DFT results

compound	space group	system	method	remark	heat of formation [eV/atom]	experimental value
Sc2OIBr	C2/m	-	rev-vdW-DF2	-	-2.2	-
Ga4Al3P4As3	Imm2	-	r2SCAN+SOC	-	-0.6	-
Ni3AgCu2Sb2	R3m	-	MACE-MPA-0 (machine-learned potential)	-	0.1	-
HgSnSe	R3m	-	SevenNet-0 (machine-learned potential)	-	-0.2	-
Ni7GeSi6	P4/mmm	-	vdW-DF2	doubtful: it includes the strain energy of another functional's geometry	0.2	-
LiPtSn	F-43m	-	DFT-PBEsol	-	-0.5	-
ordered NiBr0.5Cl1.5	P1	P1 atomic arrangement with 36% mixed pairs	r2SCAN+rVV10	-	-0.7	-
HfSnSi4CGe5	R3	-	optB86b-vdW	doubtful: it includes the strain energy of another functional's geometry	0.3	-
MgGa2O4	Cmce	-	vdW-DF2	-	-2.3	-
Sr2RhH5	I4mm	-	DFT (LDA)	-	-0.8	-
Mg3CdHf4Au6	Pm	-	DFT-PBEsol	-	-0.4	-
AgAlGeO4	I-4	I-4 atomic arrangement with 33% mixed pairs	DFT (r2SCAN)	-	-1.9	-
K2PdF3Br	Amm2	-	DFT (r2SCAN)	-	-2.1	-
NiPt2PdSi4	Pm	-	DFT (r2SCAN)	-	-0.6	-
Y2O3	R-3c	-	SevenNet-0 (machine-learned potential)	-	-3.5	Y2O3 (cubic, Ia-3): formation enthalpy = -1905 kJ/mol (thermochemical tables)
SnBe3S3Se	Pmm2	-	DFT (LDA)	-	-0.8	-